GGA-PBE gives gallium(III) phosphide (space group R-3m, no. 166) ((10-10)-plane biaxial strain: -2.4%) (remark: without LO-TO splitting) a highest Γ-point phonon frequency of 471 cm⁻¹. In experiments on unstrained GaP (zinc blende, F-43m), the highest zone-centre phonon is 367.3 cm⁻¹ (300 K, Raman scattering).
SevenNet-l3i5 (machine-learned potential) gives Y2ScAlO6 (space group P-6m2, no. 187) (remark: without LO-TO splitting) a highest Γ-point phonon frequency of 766 cm⁻¹.
DFT-LDA gives Mg2SiGeO6 (space group R3) (remark: without LO-TO splitting) a highest Γ-point phonon frequency of 748 cm⁻¹.
SevenNet-0 (machine-learned potential) gives InGa3Al2P6 (space group P3m1) (remark: without LO-TO splitting) a highest Γ-point phonon frequency of 398 cm⁻¹.
vdW-DF predicts that CuAu-ordered Ga0.5Al0.5N (+2% equibiaxial strain in (001), other strain components zero) (remark: without LO-TO splitting) has a highest Γ-point phonon frequency of 624 cm⁻¹.
PET-OMat-S (machine-learned potential) gives NbCo2Ti (space group P4/mmm) (remark: without LO-TO splitting) a highest Γ-point phonon frequency of 280 cm⁻¹.
PET-OMat-S (machine-learned potential) gives MgCu2 Laves phase (remark: without LO-TO splitting) a highest Γ-point phonon frequency of 305 cm⁻¹.
GGA-PBEsol predicts that ordered Ge0.5Sn0.5O2 (space group Cmmm, no. 65) (remark: without LO-TO splitting) has a highest Γ-point phonon frequency of 773 cm⁻¹.
DFT-LDA predicts that a two-dimensional crystal of molybdenum(IV) sulfide (isotropic in-plane strain of +1.5%) (remark: without LO-TO splitting) has a highest Γ-point phonon frequency of 471 cm⁻¹.
PET-OMat-S (machine-learned potential) predicts that vanadium(IV) telluride (space group P-3m1, no. 164) (remark: without LO-TO splitting) has a highest Γ-point phonon frequency of 285 cm⁻¹.
GGA-PBEsol gives TiMoN2 (space group P-6m2, no. 187) (under 9 GPa) (remark: without LO-TO splitting) a highest Γ-point phonon frequency of 641 cm⁻¹.
BLYP gives HfSn3S8 (space group R-3m, no. 166) (remark: without LO-TO splitting) a highest Γ-point phonon frequency of 312 cm⁻¹.
non-SCC DFTB (tight binding) gives 3C-SiC (space group F-43m) (-3% biaxial strain in the (001) plane) (remark: without LO-TO splitting) a highest Γ-point phonon frequency of 892 cm⁻¹. Experimentally, unstrained SiC (3C (zinc blende), F-43m) has a highest zone-centre phonon of 797.5 cm⁻¹ (292 K, FTIR reflectance).
PET-MAD-S 1.6 (machine-learned potential) predicts that ordered Ta0.5Nb0.5C (space group R-3m, no. 166) ((0001)-plane biaxial strain: +1.5%) (remark: without LO-TO splitting) has a highest Γ-point phonon frequency of 607 cm⁻¹.
SevenNet-0 (machine-learned potential) predicts that Fe3Co2Pd2 (space group R3m, no. 160) (remark: without LO-TO splitting) has a highest Γ-point phonon frequency of 313 cm⁻¹.
GGA-PBE gives Li2VO3 (space group Cc, no. 9) (remark: without LO-TO splitting) a highest Γ-point phonon frequency of 596 cm⁻¹.
DFT-LDA predicts that ScAlN2 (space group P-6m2) (+1.5% shear strain between [1-100] and [0001]) (remark: without LO-TO splitting) has a highest Γ-point phonon frequency of 685 cm⁻¹.
PBE+D3(BJ) predicts that TiSnS4 (space group P-3m1) (+2.4% biaxial strain in the (0001) plane, other dimensions held) (remark: without LO-TO splitting) has a highest Γ-point phonon frequency of 355 cm⁻¹.
GGA-PBE predicts that rock-salt scandium mononitride (remark: without LO-TO splitting) has a highest Γ-point phonon frequency of 283 cm⁻¹. When ScN (Fm-3m) is measured, the highest zone-centre phonon is 340.7 cm⁻¹ (film, spectroscopic ellipsometry).
rigid-ion Morse (force field) predicts that ordered Sr0.5Ca0.5ZrO3 (space group P4mm, no. 99) (remark: doubtful; without LO-TO splitting) has a highest Γ-point phonon frequency of 920 cm⁻¹.
PET-OMAD-S+D3(BJ) (machine-learned potential) gives ordered In0.75Ga0.25S (space group Cm, no. 8) (remark: without LO-TO splitting) a highest Γ-point phonon frequency of 336 cm⁻¹.
GGA-PBEsol predicts that GaAl5P3As3 (space group P3m1, no. 156) (+2% equibiaxial strain in (0001), other strain components zero) (remark: without LO-TO splitting) has a highest Γ-point phonon frequency of 440 cm⁻¹.
PET-MAD-S 1.6 (machine-learned potential) gives zinc-blende gallium bismide ((110)-plane biaxial strain: -1%) (remark: without LO-TO splitting) a highest Γ-point phonon frequency of 191 cm⁻¹.
r²SCAN+D3(BJ) gives alpha-SnO (space group P4/nmm) (remark: without LO-TO splitting) a highest Γ-point phonon frequency of 479 cm⁻¹.
PET-OMAD-S (machine-learned potential) predicts that sulvanite-type Cu3TaS4 (space group P-43m) (on the lattice of Cu3TaSe4) (remark: without LO-TO splitting) has a highest Γ-point phonon frequency of 414 cm⁻¹. When Cu3TaS4 (P-43m) is measured, the highest zone-centre phonon is 413 cm⁻¹ (nanostructure, Raman).
GGA-PBEsol gives ordered Sc0.5Ga0.5N (space group R-3m, no. 166) (in the unit cell of ScAlN2) (remark: without LO-TO splitting) a highest Γ-point phonon frequency of 684 cm⁻¹.
MACE-MPA-0+D3(BJ) (machine-learned potential) predicts that TiSnS3Se (space group P3m1, no. 156) ((0001)-plane biaxial strain: +1.6%) (remark: without LO-TO splitting) has a highest Γ-point phonon frequency of 344 cm⁻¹.
PET-OMat-S (machine-learned potential) gives silver aluminium telluride (space group P-3m1, no. 164) ((0001)-plane biaxial strain: -1.5%) (remark: without LO-TO splitting) a highest Γ-point phonon frequency of 261 cm⁻¹.
PET-OMat-S (machine-learned potential) gives Sc2AlN3 (space group I4/mmm) (remark: without LO-TO splitting) a highest Γ-point phonon frequency of 708 cm⁻¹.
GGA-PBE gives ScZn3B (space group Pm-3m, no. 221) (remark: without LO-TO splitting) a highest Γ-point phonon frequency of 513 cm⁻¹.
modified Tersoff (force field) gives hexagonal diamond Si (space group P63/mmc) (+1% uniaxial strain along [1-100]) (remark: without LO-TO splitting) a highest Γ-point phonon frequency of 620 cm⁻¹. In the lab, unstrained Si (4-layer polytype, P63/mmc) shows a highest zone-centre phonon of 516 cm⁻¹ (powder, Raman at room temperature).
GGA-PBE gives beta-trisilicon tetranitride ((0001)-plane biaxial strain: -1.5%) (remark: without LO-TO splitting) a highest Γ-point phonon frequency of 1052 cm⁻¹. Experimentally, unstrained Si3N4 (P63/m) has a highest zone-centre phonon of 1047 cm⁻¹ (Raman).